{"compound": "corundum-type Yb2S3", "expt.": "volume = 23.80 Å³/atom (293 K, diffraction)", "method": "r2SCAN meta-GGA", "V/N [Å³/atom]": 24.4}
{"compound": "Bi2LaLi3S6", "space_group": "C2/m", "method": "r2SCAN meta-GGA", "V/N [Å³/atom]": 22.2}
{"compound": "InPt2GdSi", "space_group": "P4/nmm", "method": "r2SCAN meta-GGA", "V/N [Å³/atom]": 19.3}
{"compound": "CsGe", "space_group": "P-43n", "expt.": "volume = 39.77 Å³/atom (296 K, diffraction)", "method": "r2SCAN meta-GGA", "V/N [Å³/atom]": 40.8}
{"compound": "TlMn2Se4", "space_group": "P2/m", "method": "r²SCAN+rVV10", "V/N [Å³/atom]": 25.2}
{"compound": "Y2Te5", "space_group": "Cmcm", "method": "r²SCAN+rVV10", "V/N [Å³/atom]": 29.6}
{"compound": "Ta4Ir", "space_group": "I4/m", "method": "r2SCAN meta-GGA", "V/N [Å³/atom]": 17.1}
{"compound": "MoK2I2Cl4", "space_group": "C2/m", "method": "r²SCAN+U+rVV10", "V/N [Å³/atom]": 31.1}
{"compound": "TlAtBr4", "space_group": "C2/c", "method": "r²SCAN+rVV10", "V/N [Å³/atom]": 41.0}
{"compound": "Ga3Ru2CoSc3", "space_group": "P-62m", "method": "r2SCAN meta-GGA", "V/N [Å³/atom]": 16.1}
{"compound": "Ni5ZrP", "space_group": "P4/mmm", "method": "r2SCAN meta-GGA", "V/N [Å³/atom]": 12.4}
{"compound": "LiSc2SbO6", "space_group": "R3", "method": "r2SCAN meta-GGA", "V/N [Å³/atom]": 11.6}
{"compound": "C11H11NO4S", "space_group": "P-1", "method": "r²SCAN+rVV10", "V/N [Å³/atom]": 9.4}
{"compound": "Y4MgZn3", "space_group": "Pmmm", "method": "r2SCAN meta-GGA", "V/N [Å³/atom]": 23.8}
{"compound": "Na2Mn2RhO6", "space_group": "C2/m", "method": "r²SCAN+U", "V/N [Å³/atom]": 11.4}
{"compound": "Ir5CoV6", "space_group": "C2/m", "method": "r2SCAN meta-GGA", "V/N [Å³/atom]": 13.5}
{"compound": "Mg4ScCa", "space_group": "C2/m", "method": "r2SCAN meta-GGA", "V/N [Å³/atom]": 25.4}
{"compound": "K2UNpS6", "space_group": "P21/c", "method": "r²SCAN+rVV10", "V/N [Å³/atom]": 26.6}
{"compound": "In3Mg9Ba", "space_group": "C2/m", "method": "r2SCAN meta-GGA", "V/N [Å³/atom]": 24.9}
{"compound": "ZrCrSbO6", "space_group": "P42nm", "method": "r²SCAN+U", "V/N [Å³/atom]": 11.5}
{"compound": "InCuBaF7", "space_group": "C2/c", "method": "r2SCAN meta-GGA", "V/N [Å³/atom]": 14.2}
{"compound": "SrAs2", "space_group": "Imma", "method": "r²SCAN+rVV10", "V/N [Å³/atom]": 26.2}
{"compound": "Y2Mg2Pd3", "space_group": "C2/m", "method": "r2SCAN meta-GGA", "V/N [Å³/atom]": 20.9}
{"compound": "Al2GaCu2", "space_group": "Pmmn", "method": "r2SCAN meta-GGA", "V/N [Å³/atom]": 14.6}